DFT results

Q: What does DFT (PBEsol) give for BaGd2O3 in P-3m1 (remark: not the ground state)?
A: The average volume per atom is 16 Å3/atom.

Q: What does HSE06 hybrid DFT give for ordered Ga0.25Al0.75 in C2/m?
A: The formation energy per atom is 0.0 eV/atom.

Q: What does r2SCAN meta-GGA give for Pt6AuSb in Fm-3m?
A: The average volume per atom is 16 Å3/atom.

Task: estimate the PET-MAD-S 1.6 (machine-learned potential) result for dilithium oxide in P4_2/mnm.
Answer: average volume per atom 9 Å3/atom
When Li2O (Fm-3m) is measured, the volume is 8.22 Å³/atom (diffraction).

Q: What does WC give for AuAlS2 in R-3m?
A: The formation energy per atom is -0.7 eV/atom.

Task: estimate the HSE06 hybrid DFT result for MnIr2Al3 in P4/mmm (remark: doubtful: it relaxed to a cell whose proportions differ from the given one's by over 8%).
Answer: bulk modulus K 145 GPa

Q: What does HSE03 give for LaZnPO in R-3m (-3% uniaxial strain along [11-20])?
A: The calculated smallest direct gap is 1.782 eV, the E_strain is 8.050 meV per atom and the uniaxial stress (+ tensile, − compressive) is -4.657 GPa.
Experimentally, unstrained LaZnPO (P4/nmm) has a band gap of 1.5 eV (approximate).

Q: What does MACE-MPA-0 (machine-learned potential) give for ordered K0.5Rb1.5PdH2 in Amm2?
A: The G_Hill is 4.91 GPa, the Young's modulus E in the Hill approximation is 13.46 GPa, the ω_max(Γ) of the simulation cell is 1688 cm-1, the mixing energy relative to Rb2PdH2 and K2PdH2 in the I4/mmm structure is 2.860 meV per atom, the ν_VRH is 0.371 and the longitudinal sound velocity v_l (polycrystalline) is 2.567 km/s.

Q: What does DFT (PBEsol) give for Ti2Mn2Ru in R-3m?
A: The bulk modulus K is 206 GPa.

Task: estimate the RPA@PBEsol result for MoZrCrRu in P4mm (remark: doubtful: it includes the strain energy of another functional's geometry).
Answer: formation energy per atom -0.1 eV/atom

Q: What does HSE06 hybrid DFT give for XA-type Mn2FeAl (remark: doubtful)?
A: The bulk modulus K is 87 GPa.

Task: estimate the SOGGA11 result for ordered PbSi0.5Ge1.5 in Imm2 (lattice fixed to that of Sn2SiGe3).
Answer: calculated energy gap 0.0 eV

Task: estimate the DFT (PBEsol) result for Sn2Pb3GeTe6 in P1 (remark: doubtful).
Answer: hole effective mass m_h* harmonically averaged over directions 0.087 m0

Q: What does DFT (PBEsol) give for CuPt-ordered GaAlAs2 in R3m?
A: The relative energy vs. the P-4m2 polymorph is -1.29 meV per atom.

Q: What does PET-OMAD-S (machine-learned potential) give for ordered In0.6Ga0.4Sb in R3m?
A: The G_Hill is 21.60 GPa, the Young's modulus E in the Hill approximation is 55.62 GPa, the elastic tensor component C11 is 75.18 GPa, the elastic tensor component C12 is 27.49 GPa, the elastic tensor component C13 is 26.22 GPa and the elastic tensor component C33 is 82.54 GPa.

Q: What does HSE06 hybrid DFT give for CuSnPTe in R3m?
A: The lowest zone-center optical phonon frequency (negative if imaginary) is 44.36 cm-1.

Task: estimate the DFT (PBEsol) result for indium gallium zinc oxide in R3m (-2% (0001) biaxial strain).
Answer: average volume per atom 11 Å3/atom

Q: What does HISS give for Ag3AuAl in Cm?
A: The calculated energy gap is 0.0 eV.

Task: estimate the HISS result for SrAuBi in I4_1md.
Answer: average volume per atom 31 Å3/atom
As measured, SrAuBi (P63/mmc) has a volume of 28.80 Å³/atom (diffraction).

Task: estimate the DFT-LDA result for ZrTaAlC in P63mc.
Answer: calculated energy gap 0.0 eV

Task: estimate the r2SCAN meta-GGA result for WAlO4 in C2/m (+2% (001) biaxial strain).
Answer: average volume per atom 10 Å3/atom
When unstrained WAlO4 (C2/m) is measured, the volume is 9.78 Å³/atom (diffraction).

Q: What does PET-OMat-S (machine-learned potential) give for YAu3B2 in P6/mmm?
A: The average volume per atom is 16 Å3/atom.

Task: estimate the DFT (PBEsol) result for BeMg3SeTe2S in Cm.
Answer: ⟨ε_∞⟩ 5.768 and zero-frequency electronic refractive index (directional average) 2.402

Task: estimate the r2SCAN meta-GGA result for SrAlGaGe2 in I-4m2 (remark: doubtful: it relaxed to a cell whose proportions differ from the given one's by over 8%).
Answer: average volume per atom 22 Å3/atom